Computed values

Compound & Symmetry & Functional & Calculated direct gap E$_{g}$,dir [eV] & observed \\
\hline
orthorhombic WO$_{2}$Cl$_{2}$ & Pmc2$_{1}$, No. 26 & mTASK & 3.205 & WO2Cl2 (Cc): band gap 2.8 eV (UV-vis diffuse reflectance) \\